DFT results

formula, space group, case, method, remark, result, expt.
Cu1 O2 Sr1, "Cmcm, no. 63", -0.5% biaxial strain in the (001) plane, DFT (PBE), -, "near-Fermi-level density of states (DOS, window half-width ≈ 0.2 eV) 0.176 states/eV per atom; strain energy 0.509 meV per atom", -
Hf1 O4 Si1, "I41md, no. 109", -, r2SCAN meta-GGA, doubtful: it includes the strain energy of another functional's geometry, formation energy from the elements -3.2 eV per atom, "Hf1 O4 Si1 (I41/amd): formation enthalpy -2050 kJ/mol (powder, 298 K, drop solution calorimetry)"